- monoclinic Fe3 Ni3 P2 (space group #5): DFT (r2SCAN) formation energy from the elements -0.36 eV/atom
- Dy3Sb2Te (space group Immm), (010) surface: DFT (r2SCAN) (remark: on (010), N next to Dy, H to Dy and Sb) energy barrier for NH3 dissociation from the molecularly adsorbed state (r²SCAN) 1.80 eV, r²SCAN barrier height E_b for dissociative chemisorption of gaseous NH3 0.69 eV, r2SCAN transition-state energy for NH3 dissociation 0.694 eV
- tetragonal Ag8 Al8 Mg1 O32 Zn15 (space group #82): r²SCANh volume 12.1 Å³/atom
- B-Nb2O5 (space group C2/c): hybrid DFT (HSE06) ε_inf 5.08, lowest zone-center optical phonon frequency 101 cm-1, wavenumber of the highest vibrational mode at the Brillouin zone center with TO–LO splitting 1006 cm-1
- rhombohedral F3 Rb1 Sn1 (space group #148): rev-vdW-DF2 volume 21.1 Å³/atom; vs expt.: F3 Rb1 Sn1 (P21/c): volume 20.64 Å³/atom (296 K, diffraction)
- CaFe2O4-type SrY2O4: DFT (r2SCAN) calculated density 5.35 g/cm3, energy above the lowest-energy combination of other phases -11 meV atom⁻¹, energy of cohesion 6.68 eV/atom; vs expt.: density 5.28 g/cm³ (polycrystal, 298 K, 98.8% dense, geometric measurement)
- tetragonal Nb1 Si2 Ti2 (space group #127): DFT-PBEsol magnetic moment 0.00 μB/atom
- SiSe2 (space group P-3m1): hybrid DFT (HSE06) calculated electronic band gap 0.98 eV; vs expt.: SiSe2 (phase not stated): band gap 2.4 eV
- cubic Cu1 Pt7 (space group #225), neutral platinum monovacancy: r²SCAN with the RPA's correction formation energy of a neutral Pt vacancy including the random phase approximation correction 1.29 eV
- tetragonal Hg1 Mg1 P4 Sn2 (space group #82): G0W0 with spin-orbit coupling calculated electronic band gap 1.36 eV
- Ta3Ru4Cu (space group Im-3m): DFT (r2SCAN) formation energy from the elements -0.34 eV/atom
- cubic Cu4 Gd1 Hg1 (space group #216), (210) face: DFT (r2SCAN) surface energy per unit area 1.53 J/m2